When a neutral Ga_i center in orthorhombic Ca3Ga2Ge2 (Immm, No. 71) (35 atoms per supercell, pure elements as reference) is calculated with HSE (remark: doubtful: it includes the strain energy of another functional's geometry), the defect formation energy is 1.77 eV. We ran r²SCAN on monoclinic Pt2Ni5Al7 (P2/m, No. 10) and found that its enthalpy of formation is -0.78 eV per atom. We ran r²SCAN on Sb substituting for Sn in ScFe2SnO6 (R3) (1 in 4) (remark: doubtful) and found that its N(E) within ~0.4 eV of E_F is 0.336 states/eV per atom and its total spin magnetic moment of the cell is 0.110 μB. We ran r²SCAN on a neutral Ag vacancy in Sr3Ag2Zn2P4 (P-3m1) (33-atom cell) and found that its N(E) within ~0.4 eV of E_F is 0.093 states/eV per atom. When Sc2ZnAl3 (P63/mmc) is calculated with SG4 (remark: doubtful: it includes the strain energy of another functional's geometry), the enthalpy of formation is -0.46 eV per atom. When the (11-20) surface of delafossite ScAgO2 (R-3m) (6.4 Å film) is calculated with HSE, the surface energy per unit area is 0.99 J m-2. When Cu substituting for Mn in MnPtNi2N (P4/mmm) (1 in 8) is calculated with BEEF-vdW (remark: doubtful: it includes the strain energy of another functional's geometry), the energy of substitution is 1.23 eV. When PtSi2 (Pnnm) is calculated with TM (remark: doubtful: it includes the strain energy of another functional's geometry), the enthalpy of formation is -0.45 eV per atom. When a Hf_Ta center in trigonal TaNbSi3C5 (P3m1, No. 156) (substitution level 1/4) is calculated with r²SCAN, the lattice constant a is 3.197 Å, the unit-cell parameter c is 13.54 Å, the average bond length at the dopant site (4 nearest neighbors) is 2.111 Å and the volume change per atom is 0.579 %. We ran GGA-PBEsol on cubic ErPd2Sn(110) (Fm-3m, No. 225) (7.1 Å thick) and found that its total magnetic moment per atom is 0.64 Bohr magnetons per atom. When the (10-10) surface of WNi3 (P63/mmc) (8.7 Å film) is calculated with r²SCAN, the mean NN distance is 2.442 Å, the film thickness (nucleus to nucleus) is 7.206 Å and the closest atom–atom distance is 2.397 Å. When orthorhombic GdRu2B2(001) (Fddd, No. 70) (7.3 Å thick) is calculated with r²SCAN (remark: doubtful: it includes the strain energy of another functional's geometry), the surface energy per unit area is 2.25 J m-2. We ran MS-PBEl on a Ni_Ir center in tetragonal YIrAl4Si2 (P4/mmm, No. 123) (substitution level 1/4) and found that its N(E) within ~0.4 eV of E_F is 0.304 states/eV per atom. When Ba2CaAl2P4 (C2/m) is calculated with r²SCAN, the enthalpy of formation is -1.18 eV per atom. We ran HSE on a neutral O vacancy (site 2 of 2) in La2Hf3O9 (I23) (28-atom cell) and found that its average outward relaxation of the first-neighbor shell around the defect is 0.031 Å and its largest host-atom relaxation distance is 0.056 Å. When hexagonal MoAl5 (P6_322, No. 182) is calculated with GGA-PBEsol, the lattice constant a is 4.880 Å and the unit-cell parameter c is 8.818 Å. In experiments on it, a = 4.912, c = 8.86 Å (diffraction). When monoclinic Ni2Zr3Ge4(010) (C2/m, No. 12) (6.0 Å thick) is calculated with r²SCAN, the calculated energy band gap is 0.00 eV. When BaSr2TeS2 (Cc) is calculated with HSE12s, the bulk modulus B is 42 GPa. We ran DFT-LDA on rhombohedral CsHSe (R3m, No. 160) (remark: doubtful: it relaxed to a cell whose proportions differ from the given one's by over 8%) and found that its CBM effective mass is 0.28 m_e. We ran r²SCAN+rVV10 on Mo substituting for Se in trigonal Se (P3121) (3.7% Mo) (remark: doubtful: the moment doesn't fit the electron count, so bands are partly filled on this k-mesh) and found that its total spin magnetic moment of the cell is 1 μB and its largest atomic spin magnetic moment is 1.171 μB. When tetragonal Y2PdAg(110) (P4/mmm, No. 123) (19.8 Å thick) is calculated with r²SCAN+rVV10, the calculated energy band gap is 0.00 eV. When a neutral V_Al center in trigonal ordered In0.5Al0.5As0.5Sb0.5 (P3m1, No. 156) (36 atoms per supercell, pure elements as reference) is calculated with HSE (remark: doubtful: it includes the strain energy of another functional's geometry), the defect formation energy is 3.61 eV. When a neutral v_V center in tavorite VPO4F (28-atom supercell) is calculated with r²SCAN, the average outward relaxation of the first-neighbor shell around the defect is 0.160 Å and the largest host-atom relaxation distance is 0.439 Å. We ran r²SCAN on tetragonal ordered Ba0.5Ca0.5Au(110) (P4/mmm, No. 123) (10.6 Å thick) and found that its mean NN distance is 3.107 Å, its film thickness (nucleus to nucleus) is 8.562 Å and its closest atom–atom distance is 2.975 Å.